Computed values

When Bi2Te2Se (Cm) is calculated with r2SCAN+rVV10 (remark: doubtful: it includes the strain energy of another functional's geometry), the energy of mixing from Bi2Te3 and Bi2Se3 in the R3m structure is 11.50 meV/atom.
When Si at the Al position (8-fold site) in Al3HfNi4 (R-3m, No. 166) (1 in 12) is calculated with r2SCAN+SOC (remark: doubtful: it includes the strain energy of another functional's geometry), the substitution energy is 0.53 eV.
When a neutral vanadium vacancy (next to 6 O) in F4MgO4V3 (Pm, No. 6) (24-atom cell, from the pure elements) is calculated with PBEsol, the formation energy is 2.94 eV.
We ran SevenNet-0 (machine-learned potential) on CaGa6Ir (P4/mmm, No. 123) and found that its formation energy is -0.41 eV/atom.
We ran PBEsol on Ru at the Ti position in anatase O2Ti (I41/amd, No. 141) (1 in 10) and found that its net spin moment of the cell is 2 μB and its largest spin moment on one atom is 1.048 μB.
When CTaTi (R3m, No. 160) is calculated with r²SCAN, the density of states within about 0.4 eV of the Fermi level is 0.602 states/eV per atom.
We ran PBEsol on Ni8V (I4/mmm, No. 139) and found that its lowest optical phonon at the zone centre (negative if imaginary) is 184.6 cm⁻¹.
We ran HISS on the B4Co4La(001) surface (P42/n, No. 86) (3.8 Å film) and found that its calculated band gap is 0.00 eV.
We ran r²SCAN on N substituting for C (next to 3 Hf and 3 Ta) in Hf5TaC2 (P3m1) (25% N) and found that its density of states within about 0.4 eV of the Fermi level is 0.706 states/eV per atom.
We ran HISS on the Al6Cu5Rh(010) surface (Cmmm, No. 65) (6.3 Å film) (remark: doubtful) and found that its density of states within about 0.2 eV of the Fermi level is 0.216 states/eV per atom.
We ran r2SCAN+D4 on P substituting for Se (site 3 of 5) in InGa7Te3Se5 (P3m1) (1 in 15) (remark: doubtful) and found that its net spin moment of the cell is 0.118 μB and its largest spin moment on one atom is 0.034 μB.
When the (0001) surface of Fe4Co3 (R-3m) (17.0 Å film) is calculated with r²SCAN, the mean distance to the nearest neighbour is 2.402 Å, the distance between the film's outermost nuclei is 16.16 Å and the shortest distance between two atoms is 2.334 Å.
We ran r2SCAN+D3(BJ) on V substituting for Sn (next to 4 S and 2 Se) in Nb2Sn3S6Se4 (P1) (1 in 6) (remark: doubtful: the moment doesn't fit the electron count, so bands are partly filled on this k-mesh) and found that its net spin moment of the cell is 2.503 μB and its largest spin moment on one atom is 1.869 μB.
When the Ir2Rh(001) surface (I41/amd, No. 141) (17.2 Å film) is calculated with optB86b-vdW, the density of states within about 0.2 eV of the Fermi level is 1.105 states/eV per atom.
We ran PBEsol on HLaS2 (P21/m, No. 11) and found that its mean electron effective mass is 1.58 m_e.
We ran r²SCAN on In at the Ga position (site 3 of 3) in AlAsGa5N5 (P3, No. 143) (6.67% In) and found that its onset of strong absorption (10 per μm) is 3.441 eV, its reflectance at 589 nm is 21.93 %, its refractive index at 589 nm is 2.756, its extinction coefficient at 589 nm is 0.120, its refractive index at 193 nm is 2.572 and its extinction coefficient at 193 nm is 1.724.
We ran PBEsol on the CoPdTi2(110) surface (P4/mmm, No. 123) (4.0 Å film) (remark: doubtful) and found that its net magnetic moment is 0.04 μB/atom.
We ran PBEsol on Mn substituting for Co in FeCoNiAl (F-43m) (1 in 8) (remark: doubtful) and found that its net spin moment of the cell is 35.01 μB.
When ordered In2Si0.5Ge0.5S5 (P1, No. 1) is calculated with r²SCAN, the formation energy is -0.59 eV/atom.
When Bi substituting for Pt in CoPt3 (Pm-3m) (1 in 24) is calculated with HSE06 (remark: doubtful: it includes the strain energy of another functional's geometry), the substitution energy is 0.49 eV.
We ran r²SCAN on a neutral Mo vacancy in AlMoV6 (Pm-3, No. 200) (32-atom cell) and found that its density of states within about 0.4 eV of the Fermi level is 1.124 states/eV per atom.
We ran PBEsol on Ge at the Sb position in ordered Na2AgP0.5Sb0.5 (Amm2, No. 38) (1 in 4) (remark: doubtful: the moment doesn't fit the electron count, so bands are partly filled on this k-mesh) and found that its net spin moment of the cell is 0.723 μB and its largest spin moment on one atom is 0.149 μB.
We ran PBEsol on a neutral Mg vacancy (3-fold site) in Al2CaMg2N4 (Cm, No. 8) (27-atom cell) and found that its net spin moment of the cell is 2 μB and its largest spin moment on one atom is 0.385 μB.
We ran sX-LDA on the alpha-LiMgN(110) surface (F-43m, No. 216) (5.3 Å film) and found that its calculated band gap is 1.24 eV. Experimentally, bulk LiMgN (alloy, Fm-3m) has a band gap of 3.3 eV.